DFT results

Compound	Space group	System	Method	Result	measured
CuO₄Pr₂	I4/mmm	-	WC	N(E) within ~0.2 eV of E_F 2.755 states/eV per atom; spin polarization around the Fermi energy 97.53 %; largest local magnetic moment (spin contribution) 1.736 Bohr magnetons	ordered moment = 0.4 μB (for Cu, at a low temperature, by neutron scattering)
Mn₂Sb₂Y	P3̄m1	P = 6 GPa	DFT (PBE)	N(E) within ~0.2 eV of E_F 0.631 states/eV per atom; largest local magnetic moment (spin contribution) 3.336 Bohr magnetons	-
AlCoIrNi	F4̄3m	-	DFT (r2SCAN)	N(E) within ~0.2 eV of E_F 0.440 states/eV per atom; average band velocity magnitude at E_F 3.873 10⁵ m/s; spin polarization around the Fermi energy -30.63 %; largest local magnetic moment (spin contribution) 1.710 Bohr magnetons	-
L12 MnNi₃	-	-	DFT (r2SCAN)	N(E) within ~0.2 eV of E_F 0.477 states/eV per atom; spin polarization around the Fermi energy -33.14 %; largest local magnetic moment (spin contribution) 3.622 Bohr magnetons	ordered moment = 3.18 μB (for Mn, ordered alloy, average Mn moment)
Al₂Ga	P3̄m1	sheared by +4.5% between the [11̄00] and [0001] axes	MS2	N(E) within ~0.2 eV of E_F 0.379 states/eV per atom	-
O₆Pb₂RuTi	P4/mmm	-	DFT (LDA)	N(E) within ~0.2 eV of E_F 0.367 states/eV per atom	-
CuGaO₂	R3m	-	LDA+U	N(E) within ~0.2 eV of E_F 0.291 states/eV per atom; average band velocity magnitude at E_F 1.848 10⁵ m/s	-
TiMo	Pmm2	-	r2SCAN+rVV10	N(E) within ~0.2 eV of E_F 1.036 states/eV per atom	-